Calculated properties

Crystal; Space group; System; Method; Remark; Result; lab value
InB7P5As3; No. 8; -; PET-OMAD-S (machine-learned potential); -; "shear modulus (Hill average) 91.80 GPa; Young's modulus (Hill average) 222.6 GPa; Poisson's ratio (Hill average) 0.212; Vickers hardness (empirical estimate) 13.86 GPa; longitudinal speed of sound in a polycrystal 7.642 km/s; transverse speed of sound in a polycrystal 4.619 km/s"; -
WMoS4; No. 160; biaxially strained by +2.25% in the (0001) plane; PBE+D3(BJ); -; strain normal to the (0001) plane -1.125 %; -
Pb2NCl; No. 166; -; DFT (LDA); -; bulk modulus 68 GPa; -
BaCr2SnO6; No. 123; -; DFT-PBEsol; -; net magnetic moment 0.40 μB per atom; -
Ge3C5; No. 8; -; DFT-PBEsol; doubtful: it includes the strain energy of another functional's geometry; formation energy 1.00 eV per atom; -
Ta4MoC5; No. 166; -; PET-MAD-S 1.6 (machine-learned potential); -; bulk modulus 264 GPa; -
MoSeTe; No. 187; biaxially strained by +1.2% in the (0001) plane; DFT-PBEsol; -; theoretical smallest direct gap 0.487 eV; -
Ti2CN; P4/mmm; +1.6% uniaxial strain along [100]; PET-MAD-S 1.6 (machine-learned potential); -; lowest optical phonon at the zone centre (negative if imaginary) 249.4 cm⁻¹; -
alumina (Al2O3); No. 160; -; LAK; -; theoretical band gap 5.12 eV; Al2O3 (phase not stated): band gap 9.0 eV
nickel tungstate (NiWO4); No. 13; ε_biax = -3% in the (100) plane, all other strains zero; DFT-PBE; -; largest spin moment on one atom 1.508 μB; unstrained NiWO4 (P2/c): ordered moment 2.25 μB (single crystal, for Ni, single-crystal neutron diffraction)
hcp yttrium; -; [11-20] axis strained uniaxially by -1.5%; r²SCAN+rVV10; -; volume 32.9 Å³ per atom; unstrained Y (P63/mmc): volume 33.18 Å³/atom (diffraction)
Bi2As4SeTe8; Cm; -; r²SCAN+rVV10; -; theoretical smallest direct gap 0.488 eV; -
Sr2ZrTaO6; No. 123; -; MACE-MPA-0 (machine-learned potential); -; bulk modulus 162 GPa; -
Pd5CuSn6; No. 164; in the Au5CuSn6 lattice; WC; -; density of states within about 0.4 eV of the Fermi level 0.479 states/eV per atom; -
NiCu; Cmmm; -; EAM (force field); -; energy relative to the P4/mmm structure 41.48 meV/atom; -
NiCu3; No. 123; -; DFT-PBE; -; "density of states within about 0.2 eV of the Fermi level 0.557 states/eV per atom; mean Fermi velocity 5.027 10⁵ m/s"; -
Ti2Al3C4; No. 194; in the Zr2Al3C4 lattice; LAK; -; density of states within about 0.4 eV of the Fermi level 0.176 states/eV per atom; -
Mg3B2O6; No. 58; biaxially strained by +0.75% in the (010) plane; DFT-PBEsol; -; volume 9.4 Å³ per atom; unstrained Mg3B2O6 (Pnnm): volume 9.29 Å³/atom (diffraction)
Y2In3AlN6; No. 8; in the Y2Sc3AlN6 lattice; DFT-HSE06; -; theoretical smallest direct gap 1.659 eV; -
Ba2VNbO6; No. 123; [001] axis strained uniaxially by +1.5%; DFT-PBE; -; net magnetic moment 0.17 μB per atom; -
spinel nickel germanate; -; biaxially strained by -0.75% in the (001) plane; rigid-ion Morse (force field); -; "energy relative to the unstrained cell 1.022 meV/atom; mean in-plane stress, positive in tension -2.180 GPa"; -
PtFeCo; No. 107; -; vdW-DF; -; "density of states within about 0.2 eV of the Fermi level 0.867 states/eV per atom; mean Fermi velocity 3.371 10⁵ m/s; spin polarisation near the Fermi level -58.67 %; largest spin moment on one atom 2.821 μB"; -
RuCo; No. 65; -; optB88-vdW; -; net magnetic moment 1.13 μB per atom; -
alpha-gallium oxide; No. 167; -; PW91; -; theoretical smallest direct gap 3.003 eV; smallest direct gap 5.3 eV (α (corundum))
1T-tantalum diselenide; -; -; PBE+D3(BJ); without LO-TO splitting; highest zone-center phonon frequency 268 cm⁻¹; -
B2 RuTi; No. 221; -; revPBE; -; bulk modulus 208 GPa; -
Ta3NbO10; No. 6; -; MACE-MPA-0 (machine-learned potential); doubtful; volume 14.3 Å³ per atom; -
BaSr2Ge3O9; No. 123; in the BaSr2Sn3O9 lattice; DFT-PBEsol; -; density of states within about 0.4 eV of the Fermi level 0.319 states/eV per atom; -
Ba2SrTi3O9; No. 65; biaxially strained by +1.5% in the (001) plane; DFT-PBEsol; -; mean electron effective mass 0.58 electron masses; -
Ba3Ti2ZrO9; No. 65; -; DFT-r2SCAN; doubtful; hole mass (harmonic mean over directions) 1.383 m_e; -
La2AlNiO6; No. 123; biaxially strained by -1% in the (001) plane; DFT-PBEsol; -; "lattice constant a 3.758 Å; lattice constant c 7.566 Å; density 7.140 g/cm³; mean distance to the nearest neighbour 2.031 Å; shortest distance from O to its first shell of neighbours 1.879 Å; longest distance from O to its first shell of neighbours 1.903 Å"; -
CsAlSiO4; No. 173; -; SevenNet-l3i5 (machine-learned potential); -; "shear modulus (Hill average) 43.96 GPa; Young's modulus (Hill average) 108.3 GPa; elastic constant C11 110.6 GPa; elastic constant C12 33.34 GPa; elastic constant C13 37.81 GPa; elastic constant C33 182.2 GPa"; -